formula, symmetry, case, experiment, functional, remark, result
Mn3 Rb1 Te4 Tl1, Pbam, temperature: 300, -, Boltzmann equation in r2SCAN+rVV10, without scattering by spins, "r²SCAN+rVV10 κl,avg at room temperature 0.32 W/m-K; 300 K lattice thermal conductivity (LTC) in the lowest-κ direction from r2SCAN Boltzmann transport calculations 0.21 W/m-K; κL,max/κL,min at room temperature (r2SCAN, BTE) 1.85"
PbInTeI, R3m, temperature: 300, -, Boltzmann equation in r2SCAN+rVV10, -, "r²SCAN+rVV10 κl,avg at room temperature 0.89 W/m-K; 300 K lattice thermal conductivity (LTC) in the lowest-κ direction from r2SCAN Boltzmann transport calculations 0.83 W/m-K; κL,max/κL,min at room temperature (r2SCAN, BTE) 1.12; average phonon linewidth-to-frequency ratio at room temperature from the Boltzmann transport equation with r2SCAN 5.30 %; coherence fraction κC/(κP + κC) at room temperature from r2SCAN BTE calculations 11.00 %"
As1 Ga3 S3, R3m, temperature: 300, -, Boltzmann equation in r2SCAN+rVV10, -, "r²SCAN+rVV10 κl,avg at room temperature 14.0 W/m-K; 300 K lattice thermal conductivity (LTC) in the lowest-κ direction from r2SCAN Boltzmann transport calculations 13.46 W/m-K; κL,max/κL,min at room temperature (r2SCAN, BTE) 1.12; average phonon linewidth-to-frequency ratio at room temperature from the Boltzmann transport equation with r2SCAN 0.68 %; coherence fraction κC/(κP + κC) at room temperature from r2SCAN BTE calculations 0.87 %"
CaNiCo2O6, C2/m, temperature: 300, -, Boltzmann equation in r2SCAN+rVV10, -, "r²SCAN+rVV10 κl,avg at room temperature 30.7 W/m-K; 300 K lattice thermal conductivity (LTC) in the lowest-κ direction from r2SCAN Boltzmann transport calculations 7.99 W/m-K; κL,max/κL,min at room temperature (r2SCAN, BTE) 5.57; average phonon linewidth-to-frequency ratio at room temperature from the Boltzmann transport equation with r2SCAN 0.47 %; coherence fraction κC/(κP + κC) at room temperature from r2SCAN BTE calculations 0.86 %"
Rb2CdGeTe4, Fddd, temperature: 300, -, Boltzmann equation in r2SCAN+rVV10, -, "r²SCAN+rVV10 κl,avg at room temperature 0.36 W/m-K; 300 K lattice thermal conductivity (LTC) in the lowest-κ direction from r2SCAN Boltzmann transport calculations 0.26 W/m-K; κL,max/κL,min at room temperature (r2SCAN, BTE) 1.89; average phonon linewidth-to-frequency ratio at room temperature from the Boltzmann transport equation with r2SCAN 5.43 %; coherence fraction κC/(κP + κC) at room temperature from r2SCAN BTE calculations 29.20 %"
ordered LiZnIn0.5Ga2.5As4, Pmm2, temperature: 300, -, Boltzmann equation in r2SCAN+rVV10, -, "r²SCAN+rVV10 κl,avg at room temperature 10.9 W/m-K; 300 K lattice thermal conductivity (LTC) in the lowest-κ direction from r2SCAN Boltzmann transport calculations 6.79 W/m-K; κL,max/κL,min at room temperature (r2SCAN, BTE) 1.97; average phonon linewidth-to-frequency ratio at room temperature from the Boltzmann transport equation with r2SCAN 0.86 %; coherence fraction κC/(κP + κC) at room temperature from r2SCAN BTE calculations 1.62 %"
As1 S1 W1, R-3m, temperature: 300, -, Boltzmann equation in r2SCAN+rVV10, -, "r²SCAN+rVV10 κl,avg at room temperature 34.8 W/m-K; average phonon linewidth-to-frequency ratio at room temperature from the Boltzmann transport equation with r2SCAN 0.25 %; coherence fraction κC/(κP + κC) at room temperature from r2SCAN BTE calculations 0.10 %"
CsKAs, R-3m, temperature: 300, -, Boltzmann equation in r2SCAN+rVV10, -, "r²SCAN+rVV10 κl,avg at room temperature 0.58 W/m-K; 300 K lattice thermal conductivity (LTC) in the lowest-κ direction from r2SCAN Boltzmann transport calculations 0.56 W/m-K; κL,max/κL,min at room temperature (r2SCAN, BTE) 1.06; average phonon linewidth-to-frequency ratio at room temperature from the Boltzmann transport equation with r2SCAN 5.53 %; coherence fraction κC/(κP + κC) at room temperature from r2SCAN BTE calculations 21.29 %"
ordered W0.5Mo0.5S2, Pmmn, temperature: 300, -, Boltzmann equation in r2SCAN+rVV10, -, "r²SCAN+rVV10 κl,avg at room temperature 56.9 W/m-K; 300 K lattice thermal conductivity (LTC) in the lowest-κ direction from r2SCAN Boltzmann transport calculations 2.25 W/m-K; κL,max/κL,min at room temperature (r2SCAN, BTE) 42.50; average phonon linewidth-to-frequency ratio at room temperature from the Boltzmann transport equation with r2SCAN 0.19 %; coherence fraction κC/(κP + κC) at room temperature from r2SCAN BTE calculations 0.08 %"
Mg1 S3 Zn2, Imm2, temperature: 300, -, Boltzmann equation in r2SCAN+rVV10, -, "r²SCAN+rVV10 κl,avg at room temperature 17.8 W/m-K; 300 K lattice thermal conductivity (LTC) in the lowest-κ direction from r2SCAN Boltzmann transport calculations 16.33 W/m-K; κL,max/κL,min at room temperature (r2SCAN, BTE) 1.22; average phonon linewidth-to-frequency ratio at room temperature from the Boltzmann transport equation with r2SCAN 1.37 %; coherence fraction κC/(κP + κC) at room temperature from r2SCAN BTE calculations 0.70 %"
TiSeS, R3m, temperature: 300, "TiSeS (alloy, P-3m1): thermal conductivity = 0.96 W/(m K) (300 K, less the electrons' part)", Boltzmann equation in r2SCAN+rVV10, -, "r²SCAN+rVV10 κl,avg at room temperature 3.89 W/m-K; 300 K lattice thermal conductivity (LTC) in the lowest-κ direction from r2SCAN Boltzmann transport calculations 3.64 W/m-K; κL,max/κL,min at room temperature (r2SCAN, BTE) 1.10; average phonon linewidth-to-frequency ratio at room temperature from the Boltzmann transport equation with r2SCAN 3.30 %; coherence fraction κC/(κP + κC) at room temperature from r2SCAN BTE calculations 6.00 %"
2H-LiTaSe2, P63/mmc, temperature: 300, -, Boltzmann equation in r2SCAN+rVV10, -, "r²SCAN+rVV10 κl,avg at room temperature 9.9 W/m-K; 300 K lattice thermal conductivity (LTC) in the lowest-κ direction from r2SCAN Boltzmann transport calculations 3.56 W/m-K; κL,max/κL,min at room temperature (r2SCAN, BTE) 3.69; average phonon linewidth-to-frequency ratio at room temperature from the Boltzmann transport equation with r2SCAN 1.98 %; coherence fraction κC/(κP + κC) at room temperature from r2SCAN BTE calculations 0.78 %"